[WC] ReAlSn (space group I4mm): average volume per atom = 16.3 Å³ per atom
[MS-B86bl] In5AlAs6 (space group R3) (remark: doubtful: it includes the strain energy of another functional's geometry): formation enthalpy = -0.27 eV per atom
[rVV10] 2H-VTe2 (space group P6_3/mmc), constrained to the MoTe2 lattice (remark: without LO-TO splitting): highest-frequency Γ mode without LO–TO splitting = 279 cm⁻¹
[DFT-LDA] HP3-SiS2: average volume per atom = 20.7 Å³ per atom; vs lab value: volume = 21.34 Å³/atom (diffraction)
[HSE] ilmenite-type ZnSiO3 (space group R-3), under 2.5 GPa pressure: computed minimum direct band gap = 6.342 eV
[optB88-vdW] NiF3 (space group Pm-3m): density of states N(E) averaged over approximately EF ± 0.2 eV = 1.167 states/eV per atom, Fermi velocity averaged over the Fermi surface = 1.932 10⁵ m/s, electron spin polarization in an energy window around EF = -69.67 %, maximum local spin moment = 0.432 μ_B
[GGA-PBEsol] CaMgAg4 (space group F-43m): average volume per atom = 19.9 Å³ per atom
[r²SCAN] chalcopyrite AgGaS2, +2.4% strain along [110], no Poisson relaxation: min. optical phonon freq. at Γ (imag. as negative) = 35.60 cm⁻¹
[PET-MAD-S 1.6 (machine-learned potential)] Li4BaSb2 (space group R-3m) (remark: without LO-TO splitting): highest-frequency Γ mode without LO–TO splitting = 364 cm⁻¹
[HSE] MgV2O6 (space group C2/m), +1.6% biaxial strain in the (001) plane, other dimensions held (remark: doubtful: this method may have relaxed the cell to another structure than the given one): computed band gap = 4.12 eV
[DFT-LDA] SrMg5As4 (space group P-3m1): average electron effective mass = 0.38 m₀
[HSE] FeIrSi2 (space group P4/mmm): C13 = 211.2 GPa, C33 = 415.7 GPa, C44 = 53.03 GPa, νH = 0.362, longitudinal sound velocity vl (polycrystalline) = 5.940 km s⁻¹, vt (polycrystal) = 2.764 km s⁻¹
[HSE] TaMnIrAl (space group F-43m), under uniaxial strain of +0.75% in the [111] direction: min. optical phonon freq. at Γ (imag. as negative) = 174.5 cm⁻¹
[rev-vdW-DF2] beta-GaS (space group P6_3/mmc), under uniaxial strain of +0.75% in the [0001] direction: min. optical phonon freq. at Γ (imag. as negative) = 29.08 cm⁻¹, orientation-averaged phonon thermal conductivity at 300 K = 20.76 W m-1 K-1, phonon thermal conductivity κph in the plane normal to c at 300 K = 30.33 W m-1 K-1, lattice thermal conductivity in the c direction at 300 K = 1.626 W m-1 K-1, average lattice thermal conductivity of the isotopically pure crystal at 300 K = 22.20 W m-1 K-1; vs lab value: unstrained GaS (P63/mmc): thermal conductivity = 10 W/(m K) (single crystal, in the basal plane, 295 K, steady-state heat flow)
[rVV10] CSe2 (space group C2/c) (remark: without LO-TO splitting): highest-frequency Γ mode without LO–TO splitting = 1210 cm⁻¹
[GGA-PBEsol] La5NaS8 (space group I-4): C33 = 137.7 GPa, C44 = 34.82 GPa, νH = 0.275, longitudinal sound velocity vl (polycrystalline) = 4.963 km s⁻¹, vt (polycrystal) = 2.763 km s⁻¹, Debye temperature derived from elastic moduli = 322.9 K